DFT results

We ran r2SCAN+SOC on the (110) surface of HfPd5In4 (P4/mmm) (4.7 Å film) and found that its work function φ is 4.35 eV.
When a neutral Zr-on-Sn antisite defect (Zr_{Sn}) (6-fold site) in trigonal SnCuZr (No. 157) (27-atom host supercell) is calculated with r²SCAN, the mean radial shift ⟨Δr⟩ of the defect's first neighbours (negative if inward) is 0.049 angstrom and the maximum atomic displacement in the host lattice is 0.110 angstrom.
We ran MACE-MPA-0 (machine-learned potential) on a neutral N-site vacancy (V_{N}) (next to 3 Mg, 2 Nb and 1 Zr) in rhombohedral Nb3ZrMg4N8 (No. 166) (32 atoms per supercell, pure elements as reference) and found that its E_f is 2.53 eV.
When the (110) surface of Ti2Ga3 (P4/m) (13.2 Å film) is calculated with r²SCAN, the E_surf is 2.11 J m⁻².
When orthorhombic ordered Cd0.25Hg0.75Se0.5S0.5 (No. 35) is calculated with Stillinger-Weber (force field), the B0 is 59 GPa.
When kieserite-type H2MnSeO5 is calculated with PBEsol+DMFT (remark: not the ground state), the maximum PM-phase persistent d-shell moment is 4.846 μ_B and the max. d-shell μ_inst is 4.862 μ_B.
We ran r²SCAN on Cd incorporated on the In sublattice (Cd_{In}) (site 1 of 3) in tetragonal In6Ir (No. 123) (1 in every 24 substituted) and found that its substitution energy is 0.03 eV.
When monoclinic ordered Sr1.25Ca0.75Si (No. 6) is calculated with r²SCAN, the lattice parameter a is 8.113 angstrom, the b lattice parameter is 4.986 angstrom and the c is 9.212 angstrom.
We ran r²SCAN on a neutral P-site vacancy (V_{P}) (site 2 of 2) in rhombohedral Ga7P2AsSb4 (No. 160) (42-atom host supercell) and found that its calculated energy separation between the highest filled and lowest empty states is 0.000 eV.
When a nanosheet of monoclinic ordered W0.5Mo0.5S1.5Se0.5 (No. 12) (3 monolayers) is calculated with HSEsol (remark: doubtful), the E_vac − E_VBM is 5.37 eV.
When a neutral Ca-site vacancy (V_{Ca}) in cubic Pb3Ca (No. 221) (Ca-rich case, periodic cell with 32 atoms) is calculated with vdW-DF2 (remark: doubtful: it includes the strain energy of another functional's geometry), the E_f is 1.26 eV.
When S incorporated on the Br sublattice (S_{Br}) in monoclinic ZrSe2Br2 (No. 12) (1 in every 12 substituted) is calculated with r2SCAN+D3(BJ), the cell spin magnetic moment is 1 μ_B and the max. atomic spin moment ms is 0.196 μ_B.
We ran PET-OMAD-S (machine-learned potential) on the (100) surface of TiSiSb (P4/nmm) (9.0 Å film) and found that its E_surf is 1.53 J m⁻².
We ran AM05 on F incorporated on the O sublattice (F_{O}) (site 2 of 2) in rhombohedral Zr2BiLiO6 (No. 146) (16.7% F doping) and found that its calculated maximum gap around the Fermi energy is 2.062 eV and its calculated energy separation between the highest filled and lowest empty states is 0.000 eV.
We ran r²SCAN on tetragonal AgCsC2 (No. 131) and found that its lattice parameter a is 5.276 angstrom and its c is 8.697 angstrom. As measured, it has a = 5.247 Å.
When the (100) face of tetragonal Sn4PbSeTe4 (No. 139) (4.4-Å-thick slab) is calculated with rev-vdW-DF2, the calculated bandgap energy is 0.97 eV.
When the (11-20) face of trigonal ordered AlP0.25As0.75 (No. 156) (4.0-Å-thick slab) is calculated with HSE, the E_surf is 0.65 J m⁻².
We ran GGA-PBEsol on a (101) thin film of Ti4SiBi2 (≈9-Å-thick layer, indices in the ordered crystal's lattice basis) and found that its work function φ is 3.82 eV.
When Fr2AsOF5 (I4mm) is calculated with PET-MAD-S 1.6 (machine-learned potential), the mean atomic volume is 21.1 A^3/atom.
We ran SOGGA on Mo incorporated on the P sublattice (Mo_{P}) in orthorhombic PNF2 (No. 36) (1 in every 8 substituted) and found that its cell spin magnetic moment is 1.001 μ_B and its max. atomic spin moment ms is 0.748 μ_B.
We ran PET-MAD-S 1.6 (machine-learned potential) on the (001) face of orthorhombic CaLiSb (No. 62) (4.1-Å-thick slab) and found that its E_surf is 0.67 J m⁻².
When the (11-20) face of hexagonal Ru7Mo (No. 187) (5.4-Å-thick slab) is calculated with HSE, the work function φ is 4.47 eV.
When the (110) surface of Mn2Fe2PdNi3 (P4/mmm) (9.3 Å film) is calculated with GGA-PBEsol, the density of states within about 0.2 eV of the Fermi energy is 0.770 states/eV per atom, the spin polarization near EF is -40.12 % and the max. atomic spin moment ms is 3.848 μ_B.
When hexagonal AuBaO2 (No. 194) is calculated with r2SCAN+D3(BJ), the density of states within about 0.4 eV of the Fermi energy is 1.106 states/eV per atom.